DFT results

We ran GGA-PBE on Zn3S2Se (P3m1, #156) (+2.4% isotropic strain within the (11-20) plane) and found that its lowest optical phonon at the zone centre (negative if imaginary) is 55.92 cm⁻¹.

We ran LAK on PbHg2P2 (P-4m2, #115) (P = 3 GPa) and found that its density of states within about 0.2 eV of the Fermi level is 0.383 states/eV per atom.

We ran MACE-MPA-0 (machine-learned potential) on CuNi (P-6m2, #187) and found that its volume is 11.4 Å³ per atom.

When alpha-SnSe (ε_[100] = +0.5%, uniaxial) is calculated with rev-vdW-DF2 (remark: doubtful: the k-points may have missed a band edge, or a crossing of bands), the calculated smallest direct gap is 0.864 eV. Experimentally, unstrained SnSe (orthorhombic layered Pmcn, Pnma) has a smallest direct gap of 1.05 eV (300 K, polarised white-light reflection/transmission).

When AuIn2Cl3 (P-3m1, #164) (P = 3 GPa) is calculated with RPBE, the calculated band gap is 0.94 eV.

We ran LDA on WTiSe2Te2 (P-6m2) and found that its density of states within about 0.2 eV of the Fermi level is 0.462 states/eV per atom.

We ran GGA-PBEsol on rock-salt ScN and found that its density of states within about 0.2 eV of the Fermi level is 0.029 states/eV per atom, its shear modulus (Hill average) is 169.3 GPa, its Young's modulus (Hill average) is 402.6 GPa, its elastic constant C11 is 437.4 GPa, its elastic constant C12 is 105.0 GPa and its elastic constant C44 is 171.4 GPa.

We ran LDA on Al3P2As (P3m1, #156) and found that its hole mass (harmonic mean over directions) is 0.301 m_e.